DFT results

We ran HSE06 on Fe9O10 (P-1) (remark: not the ground state) and found that its net spin moment is 2.00 Bohr magnetons per atom.

We ran PBEsol on InPt$_2$Zr (P4/mmm, #123) and found that its DOS within ~0.4 eV of E$_F$ is 0.699 states/eV per atom and its total-energy difference E − E(ordered Fm$\bar{3}$m) is 144.5 meV/atom.

When brownmillerite Ba$_2$In$_2$O$_5$ (under uniaxial strain of +2% in the [010] direction) is calculated with TASK, the theoretical electronic band gap is 2.28 eV. Experimentally, Ba2In2O5 (Ima2) has an optical gap of 2.94 eV (at an unstated temperature, by diffuse reflectance spectroscopy, on a polycrystal).

When YZrTaO6 (P-31c) is calculated with r2SCAN, the density ρ is 6.358 g/cm³, the avg. NN distance r$_{NN}$ is 2.041 Å, the a-axis lattice constant is 5.371 Å, the unit cell dimension c is 9.555 Å and the mean Zr-site bond distance (CN = 6) is 2.098 Å.

When CoAuInSb (P-1) is calculated with PET-OMat-S (machine-learned potential), the shear modulus (VRH average) is 27.74 GPa, the Young's modulus (Voigt–Reuss–Hill average) is 75.51 GPa, the Γ-point frequency of the computational cell's topmost phonon branch is 225.2 cm^-1, the total-energy difference E − E(ordered Pmn21) is 2.267 meV/atom, the Poisson's ratio ν$_H$ in the Hill approximation is 0.361 and the polycrystalline longitudinal elastic wave velocity v$_l$ is 3.554 km/s.

When Al$_4$CdIn$_2$La (P4/mmm, #123) (under uniaxial strain of +3% in the [110] direction) is calculated with HSE12s, the DOS within ~0.2 eV of E$_F$ is 0.307 states/eV per atom.

When C2N2S (Pbca) (+2% biaxial strain in the (100) plane) is calculated with r2SCAN+D3(BJ), the E$_{strained}$ − E$_{unstrained}$ is 0.871 meV/atom and the mean in-plane normal stress in the tension-positive convention is 0.405 GPa.

When C$_{14}$H$_{12}$F$_{12}$I$_2$N$_2$ (P$\bar{1}$, #2) (pressure: 6 GPa) is calculated with r2SCAN, the theoretical E$_g$ (direct) is 4.036 eV.

We ran MS1 on MoN$_2$V$_3$ (P3m1, #156) and found that its E$_{form}$ is -0.68 eV atom⁻¹.

We ran SevenNet-l3i5 (machine-learned potential) on Co$_2$CrNNi (P4/mmm, #123) and found that its mean atomic volume is 10.3 Å3/atom.

We ran WC on NiSi2 (Fm-3m) (+1.5% biaxial strain in the (001) plane, other dimensions held) (remark: without LO-TO splitting) and found that its top zone-centre optical mode is 325 cm^-1.

We ran PBEsol+D3(BJ) on AsCl$_5$La$_2$Na$_2$ (I4/mmm, #139) and found that its mean atomic volume is 29.6 Å3/atom.

When C$_5$H$_5$BrClN (Pca2$_1$, #29) is calculated with rVV10 (remark: without LO-TO splitting), the top zone-centre optical mode is 3151 cm^-1.

We ran r2SCAN50 on B$_3$CsS$_5$ (P1, #1) and found that its theoretical E$_g$ (direct) is 6.193 eV.

When AlInTe$_2$ (I4/mcm, #140) is calculated with HSE06, the theoretical electronic band gap is 0.32 eV.

When ReB3 (R-3m) (+3% biaxial strain in the (0001) plane) is calculated with r2SCAN, the lattice strain Δd/d$_0$ of the (0001) planes is -2.559 %.

We ran rev-vdW-DF2 on Co$_3$Si (Pm$\bar{3}$m, #221) and found that its E$_{form}$ is -0.28 eV atom⁻¹.

When Ga3Al3N5P (Pmm2) (-1% uniaxial strain along [010]) is calculated with r2SCAN, the mean atomic volume is 12.1 Å3/atom.

When Au$_2$Li$_2$SSe (C2/m, #12) (+1% equibiaxial strain in (010), other strain components zero) is calculated with PBE0, the theoretical electronic band gap is 2.67 eV.

When urea (CH4N2O) (P-421m) (at 1 GPa) is calculated with MGGAC, the directionally averaged hole effective mass (harmonic mean) is 4.828 m₀.

We ran r2SCAN on Cs$_2$F$_6$Re (P$\bar{3}$m1, #164) ((0001) biaxial strain, ε = -1.5%) and found that its mean atomic volume is 18.6 Å3/atom.

We ran PBEsol on Mo3B4 (Immm) and found that its mean atomic volume is 9.5 Å3/atom.

We ran r2SCAN on AlAs$_3$Ga$_4$Sb$_2$ (Imm2, #44) (pressure: 2 GPa) and found that its mean atomic volume is 24.4 Å3/atom.

We ran HSE06 on As$_2$FeV (Pmc2$_1$, #26) and found that its theoretical electronic band gap is 0.00 eV.